When CaH4K2 (I4/mmm) is calculated with SevenNet-0 (machine-learned potential), the cell volume per atom is 19.8 Å3/atom.

When Nb3CrAl2Si2 (P3m1) is calculated with r2SCAN meta-GGA, the cell volume per atom is 16.8 Å3/atom.

When Ba2O5Sc2 (C2/m) is calculated with rigid-ion Morse (force field), the cell volume per atom is 16.7 Å3/atom.

We ran SevenNet-l3i5 (machine-learned potential) on Ba4Hf3SnO12 (P4/mmm) and found that its cell volume per atom is 14.8 Å3/atom.

We ran DFT (PBEsol) on Mn3Pt4Ni4 (Immm) (-2.25% biaxial strain in the (001) plane) (remark: not the ground state) and found that its cell volume per atom is 12.4 Å3/atom.

We ran PET-OMAD-S+D3(BJ) (machine-learned potential) on Cd2HgS2Se (R3m) and found that its cell volume per atom is 25.2 Å3/atom.

When A15 AuTa3 (Pm-3n) (-1.2% uniaxial strain along [110]) is calculated with EAM (force field), the cell volume per atom is 18.9 Å3/atom. As measured, unstrained AuTa3 (Pm-3n) has a volume of 17.78 Å³/atom (diffraction).

When AlLa3Ru (Fmmm) is calculated with r2SCAN meta-GGA, the cell volume per atom is 27.1 Å3/atom.

When Au6InSb (Pmm2) (-1.5% uniaxial strain along [100]) is calculated with DFT (PBEsol), the cell volume per atom is 18.3 Å3/atom.

We ran r2SCAN meta-GGA on As2CuNa2Ni (P-6m2) and found that its cell volume per atom is 19.7 Å3/atom.

We ran MACE-MPA-0 (machine-learned potential) on Pd6NiAg (P4/mmm) (+0.5% uniaxial strain along [001]) and found that its cell volume per atom is 15.3 Å3/atom.

We ran r2SCAN meta-GGA on K4Ta3NbO12 (Im-3m) (-2% biaxial strain in the (111) plane) and found that its cell volume per atom is 12.5 Å3/atom.

We ran PET-OMAD-S (machine-learned potential) on Ga2SeTe3Zn (P1) (P1 order with 42% unlike pairs) and found that its cell volume per atom is 28.0 Å3/atom.

When ZrAg3S4 (P-43m) is calculated with PET-OMat-S (machine-learned potential), the cell volume per atom is 28.8 Å3/atom.

We ran PBEsol+D3(BJ)-ATM on delafossite CuLaO2 (R-3m) (+1.6% biaxial strain in the (10-10) plane) and found that its cell volume per atom is 17.7 Å3/atom. When unstrained CuLaO2 (R-3m) is measured, the volume is 18.10 Å³/atom (diffraction).

We ran rev-vdW-DF2 on C2GeSi (R3m) (at 3 GPa) and found that its cell volume per atom is 11.7 Å3/atom.